Computed values

| Crystal | Space group | Case | Theory | Remark | Result | measured |
|---|---|---|---|---|---|---|
| HfW2TiO8 | Imm2 | - | DFT-PBEsol | - | density of states within about 0.4 eV of the Fermi level 0.434 states/eV per atom | - |
| (11-20) CsLiZrF6 surface | P312, #149 | 5.5 Å thick film | DFT-HSE06 | - | ionization potential 10.5 eV | - |
| SrCaRuH6 | F-43m, #216 | - | DFT-r2SCAN | doubtful | hole mass (harmonic mean over directions) 9.036 m_e | - |
| (100) Y2ScIn2 surface | P4/mbm, #127 | 15.6 Å thick film | BEEF-vdW | - | density of states within about 0.2 eV of the Fermi level 1.163 states/eV per atom | - |
| (100) TiCu8 surface | I4/mmm, #139 | 7.7 Å thick film | DFT-r2SCAN | - | mean distance to the nearest neighbour 2.499 Å; distance between the film's outermost nuclei 6.386 Å; shortest distance between two atoms 2.465 Å | - |
| Al5As2P2Sb | Imm2, #44 | - | DFT-r2SCAN | - | computed band gap 1.1 eV | - |
| SrZnO2 | R-3m, #166 | - | DFT-PBEsol | - | volume 19 Å³/atom | SrZnO2 (Pnma): volume = 13.90 Å³/atom (diffraction) |
| (100) Rh3Ni7 surface | C2/m, #12 | 12.7 Å thick film | DFT-r2SCAN | doubtful | surface energy 2.5 J/m2 | - |
| Sn2Ge6Se7Te | Cm, #8 | indium substitutional on germanium (site 1 of 5), 1 of 12 replaced | r2SCAN+rVV10 | - | lattice constant a 9.332 Å; lattice constant b 7.791 Å; lattice constant c 12.09 Å; mean distance from the doped site to its 3 nearest neighbours 2.764 Å; change in volume per atom 0.368 % | - |
| V6CoRh | Pm-3, #200 | - | DFT-r2SCAN | - | density of states within about 0.4 eV of the Fermi level 0.916 states/eV per atom; shear modulus (Hill average) 116.3 GPa; Young's modulus (Hill average) 298.6 GPa; elastic constant C11 437.1 GPa; elastic constant C12 126.3 GPa; elastic constant C44 95.66 GPa | - |
| K4OBr2 | I4/mmm | S substituting for Br, 1 in 10 | r2SCAN+D3(BJ) | - | net spin moment of the cell 1 μB; largest spin moment on one atom 0.209 μB | - |
| (100) Hf2Ir surface | I4/mmm, #139 | 8.1 Å thick film | DFT-PBEsol | - | work function 3.9 eV | - |